{"compound": "Rb2SnTe4Zn2", "space_group": "No. 12", "system": "(010) facet, film thickness 8.9 Å", "method": "HSE06 hybrid DFT", "calculated band gap [eV]": 1.73}
{"compound": "Al2GaLi3O6", "space_group": "No. 12", "method": "DD-RSH-CAM", "calculated band gap [eV]": 9.07}
{"compound": "Au7Ca3Pd2", "space_group": "No. 12", "system": "(100) facet, film thickness 9.0 Å", "method": "r2SCAN meta-GGA", "calculated band gap [eV]": 0.00}
{"compound": "Lu2Pt", "space_group": "Pnma", "system": "(010) surface, 6.9 Å film", "method": "HSEsol", "calculated band gap [eV]": 0.00}
{"compound": "CdHgTe5Zn3", "space_group": "No. 8", "system": "(010) facet, film thickness 8.8 Å", "method": "HSE06 hybrid DFT", "calculated band gap [eV]": 2.19}
{"compound": "BaCaGaIr", "space_group": "No. 160", "method": "r2SCAN+D3(BJ)-ATM+SOC", "calculated band gap [eV]": 0.00}
{"compound": "NbRhNi2", "space_group": "Pmmn", "system": "(001) surface, 4.6 Å film", "method": "HSE06 hybrid DFT", "calculated band gap [eV]": 0.00}
{"compound": "Ni6SnTe2", "space_group": "I4mm", "system": "(100) surface, 7.5 Å film", "method": "HSE12s", "calculated band gap [eV]": 0.00}
{"compound": "Cl2H3Rb5", "space_group": "No. 12", "method": "optB88-vdW", "calculated band gap [eV]": 3.08}
{"compound": "La2RhPtP2", "space_group": "P-6m2", "method": "HSE06 hybrid DFT", "calculated band gap [eV]": 0.00}
{"compound": "rutile-type O2Si", "system": "(100) facet, film thickness 6.3 Å", "measured": "bulk O2Si (P42/mnm): optical gap = 8.75 eV (single crystal, 290 K, optical absorption threshold)", "method": "HSE06@PBE", "calculated band gap [eV]": 6.70}
{"compound": "AlFeMnV", "space_group": "No. 216", "system": "(110) facet, film thickness 6.0 Å", "method": "DFT (PBEsol)", "remark": "doubtful", "calculated band gap [eV]": 0.00}
{"compound": "ZrGe2O6", "space_group": "P-31m", "method": "r2SCAN+rVV10", "calculated band gap [eV]": 4.15}
{"compound": "AgAu3CaP2", "space_group": "No. 38", "method": "HSE06 hybrid DFT", "calculated band gap [eV]": 0.00}
{"compound": "AlFeNi4", "space_group": "No. 12", "system": "(100) facet, film thickness 3.8 Å", "method": "HSE06 hybrid DFT", "calculated band gap [eV]": 0.00}
{"compound": "SnGe2SeTe2", "space_group": "Cm", "method": "optB86b-vdW", "calculated band gap [eV]": 0.23}
{"compound": "Sr2RuH6", "space_group": "Fm-3m", "system": "(110) surface, 10.6 Å film", "method": "HISS+SOC", "calculated band gap [eV]": 3.44}
{"compound": "NbPd3Zr4", "system": "thin (110)-oriented layer, about 7 Å thick, with platinum in place of the outermost palladium", "method": "HSE06 hybrid DFT", "calculated band gap [eV]": 0.00}
{"compound": "Ge2Nb2Ta", "space_group": "No. 127", "method": "BEEF-vdW", "calculated band gap [eV]": 0.00}
{"compound": "HfZr2", "space_group": "No. 63", "system": "(001) facet, film thickness 7.6 Å", "measured": "bulk HfZr2 (phase not stated): band gap = 0 eV (a metal, no gap)", "method": "DFT (PBEsol)", "calculated band gap [eV]": 0.00}
{"compound": "AgCuLa2", "space_group": "No. 123", "system": "(110) facet, film thickness 7.9 Å", "method": "HISS", "calculated band gap [eV]": 0.00}
{"compound": "Mg3Mo4O16Zn", "space_group": "No. 5", "method": "B3PW91", "calculated band gap [eV]": 4.28}
{"compound": "Ga4In2Se3Te3", "space_group": "No. 8", "system": "free-standing 2D crystal, 1L nanosheet", "method": "DFT-LDA", "calculated band gap [eV]": 1.42}
{"compound": "orthorhombic IrSi", "system": "(110) facet, film thickness 9.8 Å", "method": "HSE06 hybrid DFT", "calculated band gap [eV]": 0.00}